DFT results

[r2SCAN+D4] KAgO2 [C2/c], +0.5% biaxial strain in the (001) plane: lowest optical phonon at the zone centre (negative if imaginary) = 99.46 cm⁻¹, mean electronic relative permittivity = 3.784, long-wavelength refractive index (mean over directions) = 1.945
[DD-PBE0] In4AlPAs4 [Imm2]: calculated smallest direct gap = 0.638 eV
[WC] SrAgIrGe2 [I-4m2]: density of states within about 0.2 eV of the Fermi level = 0.541 states/eV per atom
[PBEsol] BeCdO2 [P-4m2]: energy relative to the Pmn21 structure = 75.66 meV/atom
[SevenNet-0 (machine-learned potential)] K2Cd2OSe2 [C2/m], +3% biaxial strain in the (010) plane: volume = 28 Å³/atom
[PBEsol] PbZnSe2 [I-42d]: density = 6.990 g/cm³, mean distance to the nearest neighbour = 2.574 Å, lattice constant a = 7.025 Å, lattice constant c = 8.291 Å, mean distance from the Pb site to its 4 nearest neighbours = 2.983 Å
[MACE-MPA-0 (machine-learned potential)] LiSi [P3m1] (remark: doubtful: it includes the strain energy of another functional's geometry): formation energy = -0.1 eV/atom; vs expt.: LiSi (I41/a): formation enthalpy -37 kJ/mol, or -0.19 eV per atom (at 298 K, from hydrogen sorption equilibria)
[r2SCAN] ZrSiC2 [P3m1], -1.2% biaxial strain in the (0001) plane: volume = 13 Å³/atom
[AM05] PdPt5Cu2 [I4/mmm]: density of states within about 0.4 eV of the Fermi level = 1.255 states/eV per atom
[SCAN+rVV10] K2Li2TiSe4 [C222]: formation energy = -1.4 eV/atom
[WC] LaAl3 [Pmmn]: density of states within about 0.2 eV of the Fermi level = 0.360 states/eV per atom
[HSE06] FeSi [Pm-3m], -2% biaxial strain in the (110) plane: volume = 10 Å³/atom
[r2SCAN50] ordered Cd0.2Hg0.6Zn0.2S [R3m], at 0.5 GPa: calculated smallest direct gap = 3.358 eV
[PBEsol] CsMgAuSe2 [Cmme] (remark: doubtful): hole mass (harmonic mean over directions) = 0.464 m_e
[PET-OMAD-S (machine-learned potential)] MgBeGe2P4 [I-4], +2% biaxial strain in the (110) plane: energy relative to the unstrained cell = 7.387 meV/atom, mean in-plane stress, positive in tension = 2.957 GPa
[PET-OMat-S (machine-learned potential)] In3S2 [R-3m]: formation energy = -0.4 eV/atom
[r2SCAN] WNi6Zn [P4/mmm]: density of states within about 0.2 eV of the Fermi level = 0.248 states/eV per atom
[r2SCAN] CaIrB [P-6m2]: density of states within about 0.2 eV of the Fermi level = 0.326 states/eV per atom, mean Fermi velocity = 5.812 10⁵ m/s, Drude plasma energy (mean over directions) = 5.030 eV, Drude plasma energy (in the basal plane) = 5.859 eV, resistivity times mean free path, ρλ (mean over directions) = 15.65 10⁻¹⁶ Ω m², resistivity times mean free path, ρλ (in the basal plane) = 12.33 10⁻¹⁶ Ω m²
[PBEsol] ordered Ta1.5Nb2.5Au [Amm2], at 2 GPa: calculated band gap = 0.0 eV
[HSE06] ordered In0.25Ga0.75P0.75Sb0.25 [Pm]: calculated band gap = 0.6 eV
[r2SCAN] NbPdAl [I4mm]: density = 8.086 g/cm³, mean distance to the nearest neighbour = 2.655 Å, lattice constant a = 2.888 Å, lattice constant c = 11.14 Å, mean distance from the Al site to its 12 nearest neighbours = 2.759 Å
[HSE06] HgSO4 [Pmn2_1]: calculated band gap = 3.2 eV; vs expt.: band gap 4.13 eV (298 K, UV-Vis-NIR transmittance)
[MACE-MPA-0 (machine-learned potential)] Mo3Ir [Pm-3n], at 7.5 GPa: volume = 15 Å³/atom
[r2SCAN] Mg2GeSe4 [Fd-3m]: lowest optical phonon at the zone centre (negative if imaginary) = 67.76 cm⁻¹